First-principles data

crystal; space group; functional; remark; result; measured
marcasite-type FeSe2; Pnnm, No. 58; PBE0; -; "effective isotropic shear modulus μ 99.2 GPa; orientation-averaged Young's modulus 228 GPa; Poisson's ratio of a randomly oriented polycrystal 0.149; C11 251 GPa; C12 31.2 GPa; C13 62.0 GPa"; -
cubic TmZn; Pm-3m, No. 221; r2SCAN+D3; -; bulk modulus B0 76 GPa; bulk modulus 70.7 GPa (300 K)
tetragonal ThOS; P4/nmm, No. 129; RPBE; -; "cell parameter a 4.001 angstrom; cell length c 6.842 angstrom"; a = 3.958, c = 6.747 Å (100 K, diffraction)
orthorhombic Mg10Si3O14(OH)4; Pnn2, No. 34; HSEsol; -; average volume per atom 9 Å³ per atom; volume 8.94 Å³/atom (diffraction)
tetragonal VMoO5; P4/n, No. 85; PBEsol; -; local spin moment on V 0.42 μB; ordered moment 0.41 μB (for V, 2 K, neutron powder diffraction)
β-RuP4; -; r2SCAN; -; ΔEf -0.5 eV per atom; -
kagome Fe3Sn2; -; RPBE; -; local spin moment on Fe 2.24 μB; ordered moment 2.02 μB (rhombohedral, for Fe, 4.2 K)
C15 YIr2; Fd-3m, No. 227; LAK; -; cell parameter a 7.608 angstrom; a = 7.5 Å (diffraction)
β-Na2S2; -; PBE; -; average volume per atom 23 Å³ per atom; Na2S2 (R-3m): volume 26.23 Å³/atom (diffraction)
B1 RbF; -; rev-vdW-DF2; -; "P-wave velocity 3.55 km/s; transverse sound velocity 1.96 km/s; Debye temperature θD 225 K"; longitudinal speed of sound 3.416 km/s (rock salt, 295 K, Hill average of single-crystal constants, ultrasonic pulse), transverse speed of sound 1.82 km/s (rock salt, polycrystal), Debye temperature 216 K (NaCl structure, 298 K, from Debye-Waller factors, X-ray/neutron diffraction or Mossbauer)
tetragonal Na2ZnGe2Se6; I4/mcm, No. 140; RPBE; -; average volume per atom 30 Å³ per atom; volume 25.62 Å³/atom (293 K, diffraction)
monoclinic LiAlSi2O6; C2/c, No. 15; PBE+D3; -; "C33 264 GPa; C44 96.2 GPa; C66 77.8 GPa"; -
A15 V3Ir; -; optB88-vdW; -; "P-wave velocity 6.16 km/s; transverse sound velocity 3.35 km/s; Debye temperature θD 465 K"; Debye temperature 460 K (A15)
siderite (FeCO3); R-3c, No. 167; HSEsol; -; average volume per atom 9 Å³ per atom; volume 9.75 Å³/atom (diffraction)
Ba2YInSe5; Cmc21; PBE0; -; average volume per atom 30 Å³ per atom; volume 29.37 Å³/atom (153 K, diffraction)
marcasite-type RuAs2; Pnnm; PBEsol; -; average volume per atom 17 Å³ per atom; volume 16.61 Å³/atom (diffraction)
monoclinic AuTeI; P21/c, No. 14; r2SCAN+rVV10; -; "cell parameter a 7.282 angstrom; b-axis lattice constant 7.672 angstrom; cell length c 7.309 angstrom; β 105.50 deg"; a = 7.313, b = 7.624, c = 7.255 Å (crystal structure determination, on the paper's own axes)
D022 VAl3; I4/mmm; LDA; -; local spin moment on V 0.00 μB; -
α-SnSe; Pnma, No. 62; revPBE; -; electronic dielectric constant 14.0; electronic permittivity 16 (single crystal, along c, 295 K, far-infrared reflectance)
orthorhombic Li2GeO3; Cmc21, No. 36; PBE+D3; -; bulk modulus B0 75 GPa; -
diaspore (AlO(OH)); Pnma; SCAN; -; "cell parameter a 9.390 angstrom; b-axis lattice constant 2.836 angstrom; cell length c 4.383 angstrom"; a = 9.421, b = 2.845, c = 4.401 Å (diffraction, on the paper's own axes)
wurtzite GaN; P63mc; r2SCAN-L; -; average volume per atom 12 Å³ per atom; volume 11.52 Å³/atom (diffraction)
half-Heusler HfNiSn; F-43m; LAK; -; computed smallest direct band-gap energy Eg,dir 1.63 eV; -
orthorhombic GdAlO3; -; rVV10; in its own antiferromagnetic order; net spin moment 0.0 μB per atom; -